Task: estimate the r2SCAN+rVV10 result for KCd4Ga5S12 (P1).
Answer: volume 23.3 A^3/atom

Q: What does r2SCAN meta-GGA give for the (01-12) surface of Ba5Cr5O14 (P-3m1)?
A: The surface energy per unit area is 0.88 J/m^2.

Q: What does r2SCAN+rVV10 give for Y2Si3O3N4 melilite?
A: The mass density is 4.33 g/cm³, the formation energy with respect to competing phases is 20 meV per atom and the cohesive energy (E_coh) is 6.64 eV/atom.

Task: estimate the TDDFT on the F centre (PBE0, in an embedded cluster) result for Rb4OI2 (I4/mmm).
Answer: mean F-band absorption energy E_abs from time-dependent DFT 1.89 eV, lowest F-center absorption energy (TDDFT) 1.82 eV and splitting of the F-center band components at the TD-DFT level 0.20 eV

Task: estimate the the study of a defect in HSE06 (with r2SCAN's lattice and size correction) result for the Ga vacancy in CaFe2O4-type Ga2CaO4.
Answer: depth of the defect donor level from the conduction band edge (HSE06 hybrid functional) 3.54 eV, defect acceptor charge transition level (CTL) relative to E_V from the HSE06 hybrid functional 1.55 eV and deepest defect energy level above the VBM or below the CBM, whichever is closer (DFT-HSE06) 2.05 eV

Q: What does the study of doping limits (r2SCAN+rVV10, against HSE06's band edges) give for Sb8Se9S3 (P-1, no. 2)?
A: The E_CBM − E_pin for n-type doping is 0.296 eV and the E_F − E_V at the p-type doping limit is 0.12 eV.

Task: estimate the RPBE result for Co7Mn(111) (Fm-3m, no. 225).
Answer: energy of carbon adsorption with the revised Perdew–Burke–Ernzerhof (RPBE) functional 1.77 eV

Measurements on In2O3 (R-3c) find a volume of 12.61 Å³/atom (diffraction).
Q: What does r2SCAN+rVV10 give for In2O3 (Pnma, no. 62)?
A: The volume is 11.6 A^3/atom.